Calculated properties

With LDA, we obtain for Al2Cu2Ag in R3m, rhombohedral a density of states within about 0.2 eV of the Fermi energy of 0.297 states/eV per atom.
Calculations on Sn3Si3C4Ge2 in P3m1, trigonal with rev-vdW-DF2 yield an atomic volume of 16.8 Å^3/atom.
Calculations on Nb2S3Se in P3m1, trigonal (biaxial ε_∥ = +1%, (0001) plane) with PBE+D3(BJ) yield an out-of-plane strain normal to (0001) of -0.541 %.
With PET-OMat-S (machine-learned potential), we obtain for Ga3Al in I4/mmm (at 16 GPa) a lowest ω_opt(Γ) (< 0 if imaginary) of 107.2 cm⁻¹.
Calculations on Al2Ga2InAs5 in R3m, rhombohedral with GFN1-xTB (tight binding) yield an atomic volume of 23.3 Å^3/atom.
Calculations on PbCdMg2 in Pmm2, orthorhombic with revPBE (remark: doubtful: the k-mesh, or the interpolation on it, may be too coarse) yield a density of states within about 0.2 eV of the Fermi energy of 0.352 states/eV per atom and an avg. Fermi velocity v_F of 9.640 10⁵ m/s.
With PBE, we obtain for Ga2BiLaO6 in R3, rhombohedral a lowest ω_opt(Γ) (< 0 if imaginary) of 90.54 cm⁻¹, a direction-averaged optical dielectric constant of 5.645, a mean long-wavelength refractive index of 2.376 and a Δn (n_e − n_o) of -0.078.
With r²SCAN+rVV10, we obtain for NiCo3Si8 in C2/m, monoclinic (-3.6% [001] uniaxial strain) a density of states within about 0.4 eV of the Fermi energy of 0.245 states/eV per atom, an elastic strain energy of 11.96 meV atom⁻¹ and a uniaxial stress σ (positive in tension) of -8.799 GPa.
Calculations on rutile-type WO2 (biaxial ε_∥ = +1.6%, (001) plane) with PBEsol yield an out-of-plane strain normal to (001) of -0.898 %.
Calculations on ZnCdSSe in Pmm2, orthorhombic (P = 1.5 GPa) with PBEsol yield an a-axis lattice constant of 3.970 Å, a lattice parameter b of 4.024 Å, a cell length c of 5.750 Å, a crystallographic density D_x of 5.222 g/cc, a mean nearest-neighbour distance of 2.401 Å and a shortest center-to-vertex distance in the Se coordination polyhedron of 2.425 Å.
With LDA, we obtain for rutile SnO2 in P42/mnm (at 4 GPa) an atomic volume of 11.7 Å^3/atom. Experiment gives SnO2 (P42/mnm) at ambient pressure a volume of 11.97 Å³/atom (diffraction).
With vdW-DF2, we obtain for Sn3SiO8 in R-3, rhombohedral an electron effective mass m* of 0.17 m₀.
With PBEsol, we obtain for Cd6Se5Te in Cm, monoclinic (biaxial ε_∥ = -1.6%, (100) plane) a direction-averaged hole mass m_h (harmonic mean) of 0.205 m₀.
With PBE0@PBE, we obtain for GaBiS3 in R3c, rhombohedral (cell parameters taken from BiInS3) a calculated lowest direct band-gap energy E_dir of 2.054 eV.
With PBEsol, we obtain for CoF2 in P42/mnm an atomic volume of 11.4 Å^3/atom. Measurements on CoF2 (P42/mnm) find a volume of 11.68 Å³/atom (293 K, diffraction).
Calculations on Pb4Sb2S5Te2 in R-3m, rhombohedral with rev-vdW-DF2 yield an atomic volume of 27.8 Å^3/atom.
Calculations on Al5Cu4Ag in C2/m, monoclinic with r2SCAN yield an a-axis lattice constant of 12.25 Å, a lattice parameter b of 4.062 Å, a cell length c of 7.041 Å, a crystallographic density D_x of 5.706 g/cc, a mean nearest-neighbour distance of 2.480 Å and a β (conventional cell) of 124.4 deg.
With PBEsol, we obtain for Mn2Na2AsSb in P4mm, tetragonal (-2.4% [110] uniaxial strain) a largest atomic spin magnetic moment of 3.406 Bohr magnetons, an elastic strain energy of 2.623 meV atom⁻¹ and a uniaxial stress σ (positive in tension) of -1.666 GPa.
With PBE+U, we obtain for Ti2BiNaO6 in P4/mmm, tetragonal (remark: doubtful) a direction-averaged hole mass m_h (harmonic mean) of 1.477 m₀.
With PBE+U, we obtain for CoCu2O2F in P-3m1, trigonal a calculated band gap on the k-point mesh, which may exceed the true gap (0 if below 0.1 eV) of 0.00 eV.
With LDA, we obtain for Sr2FeMnO6 in Fm-3m a density of states within about 0.2 eV of the Fermi energy of 0.415 states/eV per atom, an electron spin polarization in an energy window around E_F of 44.98 % and a largest atomic spin magnetic moment of 2.626 Bohr magnetons.
With LDA, we obtain for Ba2ScGaO4F2 in I4/mmm (-0.5% biaxial strain in the (110) plane) an electron effective mass m* of 0.49 m₀.
Calculations on Al2PSb in R3m, rhombohedral (-3% [0001] uniaxial strain) with PBE yield a mean lateral strain ε_lat of 0.675 %.
Calculations on Sn2Zn2Ti2Zr in Fmmm, orthorhombic (biaxial ε_∥ = -2%, (010) plane) with PBE yield an elastic strain energy of 12.40 meV atom⁻¹ and an average in-plane normal stress (+ tensile, − compressive) of -5.303 GPa.
With HSE06@PBE, we obtain for Hf2SrPbO6 in Pmm2, orthorhombic a calculated bandgap energy of 4.72 eV.
With PBEsol, we obtain for a 2D sheet of Zn2SSe (remark: doubtful) an E_vac − E_F of 4.89 eV.
Calculations on SrCaTiMnO6 in Pmmm with RPBE yield a net magnetic moment μ of 0.30 μB per atom.
With GFN1-xTB (tight binding), we obtain for Ga2PAs in P3m1, trigonal (+1.6% [0001] uniaxial strain) an atomic volume of 23.5 Å^3/atom.
Calculations on AlNaCs2Cl6 in Fm-3m, cubic (under biaxial strain of -3% in the (001) plane, other dimensions fixed) with PBE0@PBE yield a calculated bandgap energy of 6.48 eV.
Calculations on InSc3N4 in C2/c, monoclinic with PET-OMat-S (machine-learned potential) yield an atomic volume of 11.9 Å^3/atom.
With PET-OMat-S (machine-learned potential), we obtain for Ta2O5 in Pmmn, orthorhombic (biaxial ε_∥ = +1.5%, (001) plane) (remark: doubtful: the result may have an error that comes from the set-up or the analysis; without LO-TO splitting) a top zone-centre optical mode of 769 cm⁻¹.
Calculations on CoNiSi2 in P4/mmm with PBE yield a density of states within about 0.2 eV of the Fermi energy of 0.566 states/eV per atom, an avg. Fermi velocity v_F of 3.963 10⁵ m/s, a direction-averaged Drude plasma frequency of 5.347 eV, an in-plane Drude plasma frequency of 5.500 eV, a c-axis Drude plasma frequency of 5.027 eV and an orientationally averaged ρλ figure of merit of 8.866 10⁻¹⁶ Ω m².